{"formula": "γ-GaSe", "measured": "band gap 2.0 eV", "xc": "HSE06@PBE", "remark": "doubtful: the step to a band edge, which was taken from another method's bands, may not hold here", "calculated band gap [eV]": 1.37}
{"formula": "InGaAlN₃", "sg": "Cc", "xc": "r²SCAN+rVV10", "calculated band gap [eV]": 2.11}
{"formula": "diamond cubic Si", "measured": "band gap 1.11 eV (298 K)", "xc": "PBEsol0", "calculated band gap [eV]": 1.86}
{"formula": "Na₃LiS₄", "sg": "P3̄m1", "case": "biaxially strained by +2.4% in the (0001) plane, cell otherwise fixed", "xc": "GW (G0W0 from PBE)", "calculated band gap [eV]": 2.98}
{"formula": "TiGe", "sg": "F4̄3m", "xc": "HSE06 hybrid DFT", "remark": "doubtful: the step to a band edge, which was taken from another method's bands, may not hold here", "calculated band gap [eV]": 0.80}
{"formula": "Li₃Ga", "sg": "Fm3̄m", "xc": "PBE+SOC", "calculated band gap [eV]": 0.00}
{"formula": "LaAlO3", "sg": "Cmcm", "measured": "LaAlO3 (amorphous): band gap 5.6 eV", "xc": "HSE06@PBE", "calculated band gap [eV]": 6.12}
{"formula": "Nb₂Mo₂SSe₇", "sg": "P3m1", "case": "biaxially strained by +1% in the (0001) plane, cell otherwise fixed", "xc": "PBE+D3(BJ)", "calculated band gap [eV]": 0.00}
{"formula": "W₂MoSi₆", "sg": "C222", "xc": "optB86b-vdW", "calculated band gap [eV]": 0.00}
{"formula": "wurtzite MgO", "sg": "P63mc", "case": "+3.38% shear strain between [1-100] and [11-20]", "measured": "unstrained MgO (rocksalt, Fm-3m): band gap 7.67 eV (direct)", "xc": "GW (G0W0 from LDA)", "calculated band gap [eV]": 5.99}
{"formula": "HGaO₂", "sg": "P2₁3", "measured": "HGaO2 (α, orthorhombic, Pnma): optical gap 5.27 eV (direct allowed, sol-gel film on quartz annealed at 300 C, UV-VIS absorption)", "xc": "DFT-LDA", "calculated band gap [eV]": 2.72}
{"formula": "β-HgS", "measured": "HgS (F-43m): optical gap 0.54 eV (film, absorption edge from transmission and reflection)", "xc": "HSE06 hybrid DFT", "calculated band gap [eV]": 0.38}
{"formula": "Cd₄SSeTe₂", "sg": "Pm", "case": "at 1 GPa", "xc": "DFT (PBEsol)", "remark": "doubtful: the gap is so narrow that the bands may be crossed or inverted", "calculated band gap [eV]": 0.10}
{"formula": "GaAl₄As₅", "sg": "Cm", "case": "under uniaxial strain of -1% in the [001] direction", "xc": "optB88-vdW", "calculated band gap [eV]": 1.57}
{"formula": "In3GaSe3S", "sg": "P3m1", "case": "+4.5% shear strain between [1-100] and [0001]", "xc": "HSE06 hybrid DFT", "calculated band gap [eV]": 1.32}
{"formula": "Ga₃N₂P", "sg": "P3m1", "xc": "DFT (PBEsol)", "calculated band gap [eV]": 0.00}
{"formula": "In₂AlP₂As", "sg": "P3m1", "case": "-3% (0001) biaxial strain", "xc": "PW91", "calculated band gap [eV]": 0.83}
{"formula": "Na₆SbBi", "sg": "P6̄m2", "case": "lattice fixed to that of Na₆AsBi", "xc": "HSEsol", "calculated band gap [eV]": 0.73}
{"formula": "ScInGaN₃", "sg": "Imm2", "case": "+2.4% (001) biaxial strain", "xc": "optB88-vdW", "calculated band gap [eV]": 1.06}
{"formula": "AgAsSe2", "sg": "R-3m", "case": "at 0.5 GPa", "measured": "AgAsSe2 (rocksalt (B1), Fm-3m) at ambient pressure: band gap 0.9 eV", "xc": "PW91", "calculated band gap [eV]": 0.00}
{"formula": "PtGe₄Se₃Te₂", "sg": "R3m", "xc": "DFT (PBEsol)", "calculated band gap [eV]": 0.00}
{"formula": "Sc2AuAlGe2", "sg": "Pmm2", "xc": "DFT (PBEsol)", "calculated band gap [eV]": 0.00}
{"formula": "Li2TaNbO6", "sg": "C2", "case": "+2.4% uniaxial strain along [010]", "xc": "DFT (PBEsol)", "calculated band gap [eV]": 3.72}
{"formula": "W₄S₇Se", "sg": "Pm", "case": "biaxially strained by -2.4% in the (001) plane, cell otherwise fixed", "xc": "GFN1-xTB (tight binding)", "calculated band gap [eV]": 1.66}
{"formula": "WMoO6", "sg": "Pmm2", "case": "+2% biaxial strain in the (010) plane", "xc": "DFT-LDA", "remark": "doubtful: the gap is so narrow that the bands may be crossed or inverted", "calculated band gap [eV]": 0.13}
{"formula": "In2Ge2O7", "sg": "Fd-3m", "case": "+1.2% uniaxial strain along [111]", "measured": "unstrained In2Ge2O7 (C2/m): band gap 4.43 eV", "xc": "HSE06@PBE", "calculated band gap [eV]": 2.64}
{"formula": "AlInGa₄N₆", "sg": "Cm", "case": "strained +0.75% in shear between [100] and [010]", "xc": "DFT (PBE)", "calculated band gap [eV]": 1.51}
{"formula": "cubic SrTiO3", "sg": "Pm-3m", "case": "+3% uniaxial strain along [001], other dimensions held", "measured": "unstrained SrTiO3 (perovskite, Pm-3m): band gap 3.3 eV", "xc": "DFT (PBE)", "calculated band gap [eV]": 1.73}
{"formula": "Al₂PAs", "sg": "R3m", "case": "at 1 GPa", "xc": "DFT-LDA", "calculated band gap [eV]": 1.28}
{"formula": "BeO", "sg": "F-43m", "case": "+1.6% biaxial strain in the (111) plane", "measured": "unstrained BeO (P63mc): band gap 10.6 eV", "xc": "GW (G0W0 from PBE)", "calculated band gap [eV]": 9.18}
{"formula": "ZrPtNi₂Si₄", "sg": "Pm", "case": "strained +3% in shear between [010] and [001]", "xc": "r2SCAN meta-GGA", "calculated band gap [eV]": 0.00}
{"formula": "Ag₃Cu₃Sn₂", "sg": "P6̄m2", "xc": "r²SCAN+rVV10", "calculated band gap [eV]": 0.00}